DFT results

- βII-lithium orthovanadate: HSE06 computed minimum direct band gap 5.95 eV, density 2.68 g cm⁻³, energy relative to competing phases -153 meV/atom; vs measured: optical gap = 3.87 eV (single crystal, UV-visible transmission edge)
- monoclinic Cu2GeS3 in Cc: strained cells' stresses (r2SCAN) longitudinal elastic constant supplied to AMSET 131 GPa
- WV4Ti in F-43m: the bands' velocities (r2SCAN, with PBEsol's spin-orbit correction) unscreened plasma frequency ω_p from the r²SCAN functional 2.99 eV
- Bi2Sr2O2Te3 in C2/m: r2SCAN+rVV10 volume 28.0 Å³/atom
- 1T-hafnium diselenide in P-3m1: r²SCAN total magnetic moment per atom 0.00 μB/atom
- B1 calcium polonide, temperature: 300, grain: 50, mass of: Ca, mass: 137.3: Boltzmann equation in r2SCAN, with Ca's mass set to 137.3 average lattice thermal conductivity at 300 K (BTE, r2SCAN) with the atomic mass of one element changed 6.25 W m⁻¹ K⁻¹, maximum directional κ_L at 300 K from the r2SCAN phonon Boltzmann transport equation with one element's mass modified 6.25 W m⁻¹ K⁻¹, minimum over directions of the lattice thermal conductivity κ_l at 300 K from r2SCAN Boltzmann transport with mass substitution on one element 6.25 W m⁻¹ K⁻¹, lattice thermal conductivity anisotropy κ_max/κ_min at 300 K with one element's mass changed (BTE, r2SCAN) 1.00, r2SCAN BTE isotope-pure κ_ph at T = 300 K, averaged over directions, with one element assigned a different mass 6.31 W m⁻¹ K⁻¹, average phonon linewidth-to-frequency ratio at 300 K from the r2SCAN Boltzmann transport equation with the mass of one element modified 1.25 %
- Mg2RaSb2O8 in R-3: r²SCAN volume 14.9 Å³/atom
- HgGeS in Pmmn: r2SCAN+rVV10 ΔE_f -0.12 eV per atom
- V4C3H in R-3m: r²SCAN G-modulus 181 GPa, E 445 GPa
- SrMg2N2 in P-3m1, gap: own, wavelength: 1310, height: 262: MPB, on r2SCAN smallest centre-to-centre separation of a waveguide pair at λ = 1310 nm 1535 nm
- AgLi3Ge in R3m: r2SCAN+rVV10 density 4.40 g cm⁻³, energy relative to competing phases 22 meV/atom, cohesive energy (E_coh) 2.71 eV per atom, N(E_F) 0.22 per eV per atom
- InKTe2 in I4/mcm, (301) face: r²SCAN surface energy 0.27 J/m2